DFT results

[r²SCAN+rVV10 with independent particles and HSE06's gap, at long wavelengths] LaOBr3 in P2_1, #4: static birefringence Δn (IPA) = 0.713, index of refraction n(λ → ∞) at the independent-particle level = 2.24
[DFT (PBEsol)] CsCu2Si in R-3m: resistivity ρ at 300 K = 25 μΩ-cm
[r²SCAN+rVV10] Heusler InTiCu2 in Fm-3m, #225: mass per unit volume = 8.18 g/cm^3, energy relative to the most stable decomposition products = -2 meV per atom, cohesive energy = 4.12 eV atom⁻¹, electronic DOS g(E_F) = 0.44 per eV per atom
[r²SCAN with the coupling to phonons] Zr5Ge3 in P6_3/mcm, #193: γ (r2SCAN) = 9.39 mJ/(mol K²)
[Boltzmann equation in PET-MAD, on a structure that the potential relaxed and DFT didn't] CsInC2O6 in R-3, temperature: 300: wave-like tunneling fraction of κ_L at 300 K from the Boltzmann transport equation with a machine learning potential = 12 %, four-phonon scattering fraction for heat-carrying phonons at 300 K (BTE, MLIP) = 23 %, Λ_50 at 300 K (phonon BTE, MLIP) = 10.8 nm
[r2SCAN meta-GGA] ScHgRbTe3 in Cmcm, #63 (remark: without LO-TO splitting): top zone-centre optical mode = 216 cm^-1
[r2SCAN meta-GGA] AlZn2SiP4 in I-42m, #121: formation energy per atom = -0.4 eV atom⁻¹
[r2SCAN meta-GGA] GaSr2Si3 in P-6m2, #187: total magnetic moment per atom = 0.0 μB per atom
[a learned potential, quasi-harmonic to first order, on a structure that the potential relaxed and DFT didn't] Ir4Zn3Ge in Im-3m: orientationally averaged coefficient of linear thermal expansion α at 300 K from a machine-learned interatomic potential = 9.5 ppm/K, average coefficient of linear thermal expansion between 300 and 1000 K from a machine-learned interatomic potential = 9.8 ppm/K, Grüneisen parameter γ at 300 K (MLIP) = 2.28, (∂P/∂T)_V at 300 K from a machine-learned interatomic potential = 6.60 MPa/K, lattice thermal expansion coefficient (1/a)(da/dT) at 300 K with an ML potential = 9.5 ppm/K, coefficient of thermal expansion in the b direction at 300 K calculated with a machine learning interatomic potential = 9.5 ppm/K
[r2SCAN meta-GGA] antimony selenoiodide in Pnma, #62: high-frequency relative permittivity = 9.79
[a learned potential, quasi-harmonic to first order, on a structure that the potential relaxed and DFT didn't] RuMgLa2 in Fm-3m, #225: linear thermal expansion coefficient α_c at 300 K calculated with a machine learning interatomic potential = 9.4 ppm/K
[G0W0 with spin-orbit coupling] ordered Cs0.5Li0.5N3 in P2_1/m, #11: computed band gap E_g = 7.6 eV
[r²SCAN+rVV10] HgIO3 in P-1, #2: mean atomic volume = 18 Å3/atom
[r2SCAN meta-GGA] NiY3 in Cmcm, #63: largest local moment = 0.13 μB, μ_0M = 0.13 T, magnitude of the spin polarisation of the Fermi-level density of states = 18 %, ferromagnetic stabilization energy relative to the lowest competing magnetic order = 18 meV per magnetic atom
[derived from a calculation of effective masses (r²SCAN on HSE06+D3's structure, without spin-orbit coupling)] GaTeI in Pnnm, #58: average in-plane electron effective mass (r2SCAN) = 0.33 m₀
[r²SCAN+rVV10] vacancy-ordered double perovskite cesium hafnium chloride: largest principal effective mass of holes = 2.45 m₀, energy separation between the highest and second-highest valence bands at the VBM k-point = 0.00 eV, smallest splitting between the lowest and next conduction bands near the conduction band minimum = 0.00 eV, minimum VB1–VB2 splitting over states near the VBM = 0.00 eV, absolute CBM offset between spin channels = 0.00 eV, splitting between the spin-up and spin-down valence band maxima = 0.00 eV
[DFT (PBEsol)] L12 AuPd3: formation energy per atom = -0.1 eV atom⁻¹
[r²SCAN+rVV10] Rb2O2H(OH)·H2O in Pm, #6: mass per unit volume = 2.96 g/cm^3, energy relative to the most stable decomposition products = 141 meV per atom, cohesive energy = 3.36 eV atom⁻¹
[r2SCAN meta-GGA] Cu2Mg2GeSi in P4mm, #99: formation energy per atom = -0.2 eV atom⁻¹
[r²SCAN+U+rVV10] W2O5Cl2 in Cmm2, #35: formation energy per atom = -1.9 eV atom⁻¹
[HSE06+D3] lithium hexathiohypodiphosphate in P-31m, #162: computed minimum direct energy gap = 3.67 eV, mass per unit volume = 2.41 g/cm^3, energy relative to the most stable decomposition products = -72 meV per atom [observed: Li4P2S6 (trigonal P321): band gap 3.74 eV (powder, diffuse reflectance spectroscopy)]
[r²SCAN+rVV10] K2GeAs2 in Ibam, #72: computed band gap E_g = 1.1 eV
[r²SCAN+rVV10] Ac3La3B2N7 in Cm, #8: net transport spin polarization along the majority-spin direction = 0.0 %, v_F (rms) = 4.14 10⁵ m/s, minimum plasma energy ħω_p over all directions = 0.43 eV, electron mean free path–resistivity product λρ_0 = 112.3 10⁻¹⁶ Ω m², resistivity times electron mean free path along the axis where the product is smallest = 43.6 10⁻¹⁶ Ω m², product of bulk resistivity and mean free path along the least favourable axis = 953.3 10⁻¹⁶ Ω m²
[r²SCAN+rVV10] SrTl4I6 in P4/mnc, #128: shear modulus = 8.5 GPa, E-modulus = 21.8 GPa